Computed values

Formula & Space group & System & Theory & Remark & Calculated band gap [eV] & lab value \\
\hline
TiCrSi2 & Immm & - & r2SCAN meta-GGA & - & 0.00 & - \\
Bi2Au3Cs3 & P21/m & - & HSE06 hybrid DFT & - & 1.54 & - \\
Mn2CuTe2 & P4mm & - & r2SCAN meta-GGA & - & 0.00 & - \\
SiTe2 & P21/c & no spin & r²SCAN+rVV10 & - & 0.96 & - \\
Ba2(C2O4)(O2) & C2/m & - & DD-r²SCANH with spin-orbit coupling & - & 5.90 & - \\
Be2PN3 & Cmc21 & - & HSE06 hybrid DFT & - & 6.34 & - \\
La2MoO6 & P-3c1 & - & SCAN & - & 2.56 & La2MoO6 (I-42m): band gap 3.65 eV (powder, absorption edge from reflection spectrum) \\
BaNi2Cl6 & Pnma & - & r²SCAN+U & - & 3.13 & - \\
Hf2PNS & P-3m1 & - & r²SCAN+rVV10 & - & 0.00 & - \\
Tl5Si2 & Imma & - & r2SCAN meta-GGA & - & 0.00 & - \\
RhZnLa2Se6 & P1 & NSP calculation & r²SCAN+rVV10 & - & 0.11 & - \\
CrMo3C3 & Pca21 & - & r2SCAN meta-GGA & - & 0.00 & - \\
PdRhCo6 & Fm-3m & - & r2SCAN meta-GGA & - & 0.00 & - \\
InErCs2Br6 & I4/m & - & HSE06 hybrid DFT & 4f levels left out & 3.52 & - \\
BaNaAsO4 & P3m1 & - & HSE06 hybrid DFT & - & 5.62 & - \\
CaTi4O9 & P4/n & - & HSE06 hybrid DFT & - & 4.36 & - \\